DFT results

## CsN3·H2O [Pnma]
r²SCAN results
volume per atom: 17.8 A^3/atom

## rhombohedral BaSnTe$_{2}$ [R$\bar{3}$m, no. 166]
GGA-PBEsol results
volume per atom: 36.6 A^3/atom

## cubic scandium sesquioxide
r²SCAN results
volume per atom: 11.9 A^3/atom
measured: volume = 11.92 Å³/atom (diffraction)

## Cs2GaIBr6 [C2/c]
r²SCAN+rVV10 results
volume per atom: 37.7 A^3/atom

## trigonal W$_{4}$P$_{4}$Se$_{5}$S$_{6}$ [P3, no. 143]
r²SCAN+rVV10 results
volume per atom: 23.6 A^3/atom

## normal spinel magnesium thioindate
r²SCAN results
volume per atom: 22.5 A^3/atom
measured: volume = 21.80 Å³/atom (diffraction)

## Mg3In2N [P-3m1]
r²SCAN results
volume per atom: 18.8 A^3/atom

## rhombohedral cadmium zirconate (CdZrO$_{3}$) [R3c, no. 161]
r²SCAN results
volume per atom: 13.0 A^3/atom